Compound & Space group & System & expt. & Method & Remark & Result \\
\hline
ordered Al$_{0.25}$In$_{0.75}$P & P-43m, No. 215 & - & - & revPBE & doubtful: it includes the strain energy of another functional's geometry & mixing enthalpy with respect to F-43m InP and F-43m AlP 11.68 meV/atom \\
high-temperature tetragonal NbPO$_{5}$ & - & neutral O vacancy (V$_{O}$) (next to 1 P), 28-site supercell, all Δμ = 0 relative to the elemental phases & - & r2SCAN meta-GGA & - & E$_{form}$ 4.88 eV \\
B$_{2}$NP & R3m, No. 160 & (11-20) slab, t$_{film}$ = 5.8 Å & - & rSCAN & - & valence band maximum below the vacuum level 5.61 eV \\
CaCl2-type VO$_{2}$ & - & - & - & vdW-DF2 & - & D(E) averaged from about 0.4 eV below to about 0.4 eV above E$_{F}$ 0.531 states/eV per atom; spin polarization P close to the Fermi level 92.28 %; largest local magnetic moment (spin contribution) 1.035 μ_B \\
ordered InCl$_{0.5}$Br$_{0.5}$ & Amm2, No. 38 & sheet, 2-layer slab & - & rev-vdW-DF2 & - & theoretical E$_{g}$ 1.45 eV \\
ordered W$_{0.5}$Mo$_{0.5}$N & P3m1, No. 156 & neutral Mo vacancy (V$_{Mo}$), 36-site supercell, all Δμ = 0 relative to the elemental phases & - & PET-OMat-S (machine-learned potential) & - & E$_{form}$ 2.09 eV \\
TiCo & Pm-3m, No. 221 & (110) slab, t$_{film}$ = 8.3 Å & - & r2SCAN meta-GGA & doubtful & D(E) averaged from about 0.2 eV below to about 0.2 eV above E$_{F}$ 0.757 states/eV per atom \\
NiCo$_{2}$Fe$_{3}$ & P-3m1, No. 164 & (11-20) slab, t$_{film}$ = 8.0 Å & - & DFT (PBEsol) & doubtful: it includes the strain energy of another functional's geometry & surface formation energy 2.73 J m-2 \\
ordered Si$_{2.5}$Ge$_{0.5}$N$_{4}$ & I-4, No. 82 & - & - & DFT (PBEsol) & - & theoretical E$_{g}$ 3.56 eV \\
L12 FePd$_{3}$ & Pm-3m, No. 221 & (111) slab, t$_{film}$ = 8.8 Å & - & DFT (PBE) & - & D(E) averaged from about 0.2 eV below to about 0.2 eV above E$_{F}$ 0.793 states/eV per atom; spin polarization P close to the Fermi level -45.84 %; largest local magnetic moment (spin contribution) 3.210 μ_B \\
BN & P-6m2, No. 187 & - & optical gap = 6.04 eV (deep-UV cryogenic micro-photoluminescence of the exciton) & HSE06@PBE & - & theoretical largest energy gap near the Fermi level 5.642 eV; theoretical energy gap between occupied and unoccupied states 5.642 eV \\
W$_{2}$Ti & Fmmm, No. 69 & (100) slab, t$_{film}$ = 6.3 Å & - & DFT (PBE) & doubtful: it includes the strain energy of another functional's geometry & surface formation energy 3.22 J m-2 \\
ordered Mg$_{0.5}$Zn$_{0.5}$SiO$_{3}$ & Cm, No. 8 & - & - & DFT-LDA & doubtful: it includes the strain energy of another functional's geometry & formation energy per atom -2.83 eV/atom \\
WNbS$_{4}$ & P-6m2, No. 187 & +3% biaxial strain in the (0001) plane & - & PBE+D3(BJ) & doubtful & D(E) averaged from about 0.4 eV below to about 0.4 eV above E$_{F}$ 0.373 states/eV per atom \\
TiTa$_{2}$C$_{3}$ & C2/m, No. 12 & N substituting for C (N$_{C}$) (next to 6 Ta), biaxially strained by -0.75% in the (11-20) plane ({110} in cubic notation), substituted fraction 1/12 & - & SevenNet-l3i5 (machine-learned potential) & - & substitution energy E$_{sub}$ -0.74 eV \\
Hf2Zr2N3 & R3m & - & - & DFT (PBE) & doubtful & D(E) averaged from about 0.4 eV below to about 0.4 eV above E$_{F}$ 0.435 states/eV per atom \\